DFT results

| crystal | space group | system | expt. | method | remark | result |
|---|---|---|---|---|---|---|
| monoclinic ordered Sn0.25Ge0.75S0.25Se0.75 | Pm, No. 6 | [001] axis strained uniaxially by -1.5% | - | rev-vdW-DF2 | - | longest Se bond length in the first coordination shell 2.832 angstrom; average Poisson strain 0.340 % |
| PbGe2SiO8 | P3m1 | - | - | r²SCAN | - | effective mass of electrons 0.47 m₀ |
| SbNbO4 | P4/mmm | - | - | GGA-PBEsol | doubtful | density of states within about 0.2 eV of the Fermi energy 0.304 states/eV per atom |
| rhombohedral CuInO2 | R3m, No. 160 | [11-20] axis strained uniaxially by +0.75% | - | GGA-PBE | - | average Poisson strain -0.473 % |
| orthorhombic LiSbSe2 | Cmme, No. 67 | - | - | r²SCAN | - | relative energy vs. I41/amd ordering 14.86 meV atom⁻¹ |
| orthorhombic LiO4Ti3 | Cmmm, No. 65 | - | - | r²SCAN | - | density of states within about 0.2 eV of the Fermi energy 0.428 states/eV per atom |
| trigonal Al2GaIn3N6 | P3m1, No. 156 | - | - | DFT-LDA | doubtful: it includes the strain energy of another functional's geometry | enthalpy of formation -0.67 eV per atom |
| OSb2Te2 | - | 2D form | - | GGA-PBE | - | VBM depth below vacuum 4.62 eV |
| orthorhombic BaO6SnZr2 | Pmm2, No. 25 | - | - | r²SCAN | - | effective mass of electrons 0.79 m₀ |
| zinc-blende InP | F-43m | - | band gap = 1.34 eV (zinc blende, 300 K) | GW (G0W0@PBE) | - | computed lowest direct bandgap 1.374 eV |
| orthorhombic MoReS8W2 | Pmm2, No. 25 | [100] axis strained uniaxially by +0.75% | - | PBE+D3(BJ) | - | longest Re bond length in the first coordination shell 2.406 angstrom; average Poisson strain -0.159 % |
| zinc-blende Si0.5Ge0.5 | - | - | - | GGA-PBE | - | density 3.817 g/cm3; mean nearest-neighbor separation 2.423 angstrom; a-axis lattice constant 5.596 angstrom; minimum Si–neighbor distance d_min 2.423 angstrom |
| AlN | - | - | Debye temperature = 950 K (hexagonal, from elastic constants, from polycrystalline elastic constants) | DFT-LDA | - | Debye temperature from elastic wave velocities 929.9 K |
| Ga3AlP2As2 | Pmm2 | -1% uniaxial strain along [001] | - | GGA-PBE | - | computed lowest direct bandgap 1.119 eV |
| AgGaSSe | C2 | C2 order | - | RPBE | - | enthalpy of formation -0.47 eV per atom |
| orthorhombic AuIrLa2Si2 | Imm2, No. 44 | [100] axis strained uniaxially by +3% | - | PET-OMAD-S (machine-learned potential) | - | E_strain 4.176 meV atom⁻¹; σ (uniaxial, tension positive) 2.087 GPa |
| rhombohedral ordered CdSe0.5Te0.5 | R3m, No. 160 | (0001)-plane biaxial strain: +1% | - | PBE+D3(BJ) | - | cell volume per atom 32.3 Å³/atom |
| monoclinic BrGaMnSe2 | P2/m, No. 10 | - | - | GGA-PBE | not the ground state | density of states within about 0.2 eV of the Fermi energy 0.207 states/eV per atom; spin polarization near EF 20.70 %; maximum atom-resolved spin moment 4.228 μB |
| Mn3Se2Te | P3m1 | on the lattice of Cu3Se2Te | - | GGA-PBEsol | - | mean nearest-neighbor separation 2.401 angstrom; mean first-shell distance at the Mn site 2.463 angstrom |
| trigonal C2SiTa | P3m1, No. 156 | P3m1-ordered, unlike-pair fraction 38% | - | PET-OMat-S (machine-learned potential) | - | E_rel (reference: P3m1 ordering, 25% unlike pairs) 40.62 meV atom⁻¹ |
| orthorhombic Co3Ni2Si10 | Immm, No. 71 | (001)-plane biaxial strain: +2% | - | r²SCAN | - | cell volume per atom 12.9 Å³/atom |
| rhombohedral CdO6PtSr3 | R-3c, No. 167 | at the lattice parameters of Sr3MgPtO6 | - | HSE06@PBE | - | computed lowest direct bandgap 4.064 eV |
| RbNiSn3O8 | Cm | - | - | r²SCAN | - | maximum atom-resolved spin moment 1.050 μB |
| hexagonal Au5Sr | P6/mmm, No. 191 | - | - | MACE-MPA-0 (machine-learned potential) | - | minimum optical phonon frequency ω_min at the Γ point (imaginary modes negative) 40.21 cm⁻¹ |
| trigonal GeSeSn2Te2 | P3m1, No. 156 | - | - | PET-OMat-S (machine-learned potential) | - | minimum optical phonon frequency ω_min at the Γ point (imaginary modes negative) 43.39 cm⁻¹ |
| cubic La2NiO6Ti | Fm-3m, No. 225 | - | - | r²SCAN | - | a-axis lattice constant 7.806 angstrom; density 6.709 g/cm3; mean nearest-neighbor separation 2.096 angstrom |
| monoclinic ordered ZnSe0.5S0.25Te0.25 | Pm, No. 6 | (010)-plane biaxial strain: +1.5% | - | GGA-PBE | - | effective mass of electrons 0.11 m₀ |
| ZrSnS4 | - | sheet, +3% uniaxial strain in its plane, at right angles to a shortest lattice vector, other dimensions held | - | GGA-PBEsol | - | computed lowest direct bandgap 0.771 eV |
| InAl2P3 | P3m1 | +2% uniaxial strain along [1-100], other dimensions held | - | DFT-LDA | - | computed lowest direct bandgap 1.795 eV |
| wurtzite AlSb | P6_3mc, No. 186 | - | AlSb (F-43m): volume = 28.86 Å³/atom (diffraction) | PET-MAD-S 1.6 (machine-learned potential) | - | cell volume per atom 29.5 Å³/atom |
| h-BN | - | [1-100] axis strained uniaxially by -1.5% | BN (hexagonal (h-BN), P63/mmc): smallest direct gap = 6.45 eV (film, doped, 300 K, photocurrent excitation spectroscopy) | GW (G0W0@PBE) | - | computed lowest direct bandgap 5.166 eV |
| tetragonal CrGe2LaMn | I-4m2, No. 119 | - | - | GGA-PBE | not the ground state | density 6.889 g/cm3; mean nearest-neighbor separation 2.627 angstrom; a-axis lattice constant 4.137 angstrom; lattice parameter c 11.02 angstrom; mean bond length between the Cr site and its 4 nearest neighbours 2.473 angstrom |